DFT results

r2SCAN meta-GGA run on ScMoO4 (Pbcn, #60) finished: formation energy per atom = -2.81 eV atom⁻¹
r2SCAN meta-GGA run on Al35NbN36 (P3m1, #156) finished: formation energy per atom = -1.57 eV atom⁻¹
r2SCAN meta-GGA run on Sc15InTa16O64 (C2) finished: formation energy per atom = -3.43 eV atom⁻¹
r2SCAN+rVV10 run on weberite strontium pyroantimonate finished: formation energy per atom = -2.40 eV atom⁻¹
r2SCAN meta-GGA run on FeIr8 (I4/mmm, #139) finished: formation energy per atom = -0.03 eV atom⁻¹
r2SCAN+rVV10 run on K3Sc(PO4)2 (P-3m1, #164) finished: formation energy per atom = -2.83 eV atom⁻¹
r2SCAN+rVV10 run on Cs2InCl5 (P4/mmm, #123) finished: formation energy per atom = -1.97 eV atom⁻¹
r2SCAN+rVV10 run on Ga2GeO5 (P-1, #2) finished: formation energy per atom = -2.04 eV atom⁻¹
r2SCAN+U run on Ca2Fe2O7 (Fd-3m, #227) finished: formation energy per atom = -1.88 eV atom⁻¹
r2SCAN meta-GGA run on Pd16S7 (I-43m) finished: formation energy per atom = -0.32 eV atom⁻¹; vs experimental value: formation enthalpy = -579 kJ/mol (give or take 0.016, at 298 K, by high-temperature mixing calorimetry)
r2SCANh run on BaAg2O2 (I4_1/amd, #141) finished: formation energy per atom = -1.27 eV atom⁻¹
HSE06 hybrid DFT run on Ba5(BO3)3(CN) (C222_1, #20) finished: formation energy per atom = -2.57 eV atom⁻¹
r2SCAN meta-GGA run on Nb2Si (Pnma, #62) finished: formation energy per atom = -0.65 eV atom⁻¹
r2SCAN+rVV10 run on Hg8Zn3RuTe12 (P1, #1), treated as non-magnetic finished: formation energy per atom = -0.17 eV atom⁻¹
DFT (PBEsol) run on Hf3GaN (Cmcm) finished: formation energy per atom = -1.11 eV atom⁻¹
HSE06 hybrid DFT run on In12NbSb3O28 (C2/m, #12) finished: formation energy per atom = -1.60 eV atom⁻¹
r2SCAN meta-GGA run on GeV4Te8 (F-43m, #216) finished: formation energy per atom = -0.45 eV atom⁻¹
r2SCANh run on Ba12Sr4MnTi15O48 (Cm) finished: formation energy per atom = -3.38 eV atom⁻¹
r2SCAN meta-GGA run on Pb2TeS (R-3m, #166) finished: formation energy per atom = -0.56 eV atom⁻¹
revTPSS run on ZnTi6N4 (Cmcm, #63) finished: formation energy per atom = -1.46 eV atom⁻¹
r2SCAN meta-GGA run on monoclinic aluminum orthoniobate finished: formation energy per atom = -3.10 eV atom⁻¹
r2SCAN+rVV10 run on Ag2CdGeSe4 (I-4, #82) finished: formation energy per atom = -0.35 eV atom⁻¹
r2SCAN+rVV10 run on Hf2Cr2C3 (C2/m) finished: formation energy per atom = -0.59 eV atom⁻¹
r2SCAN meta-GGA run on CuTi8O10(O2)(SO4)7 (P1, #1) finished: formation energy per atom = -2.09 eV atom⁻¹